[WC] Ca₃SiS [Pm3̄m, No. 221] (remark: doubtful: the gap is so narrow that the bands may be crossed or inverted): calculated smallest direct gap = 0.112 eV
[GW (G₀W₀@PBE)] Al₂PAs [P3m1, No. 156]: calculated smallest direct gap = 2.584 eV
[HSE06 hybrid DFT] ScGa₂BAs₄ [Pm, No. 6]: calculated smallest direct gap = 0.993 eV
[r²SCAN+D3(BJ)] PbHgTe2 [R3m], +3.6% biaxial strain in the (0001) plane, other dimensions held: calculated smallest direct gap = 0.604 eV
[r2SCAN meta-GGA] Ga₂In₃As₅ [R3m, No. 160] (remark: doubtful: the gap is so narrow that the bands may be crossed or inverted): calculated smallest direct gap = 0.070 eV
[HSE06@PBE] MgZn₂O₃ [Imm2, No. 44], +2% isotropic strain within the (001) plane: calculated smallest direct gap = 3.107 eV; vs expt.: MgZn2O3 (alloy, P63mc): band gap = 3.99 eV (film, optical transmission)
[HSE06@PBE] GaAl5As6 [Pm]: calculated smallest direct gap = 2.078 eV
[HSE06@PBE] Cs2GeSnBr2Cl4 [I4/mmm]: calculated smallest direct gap = 1.066 eV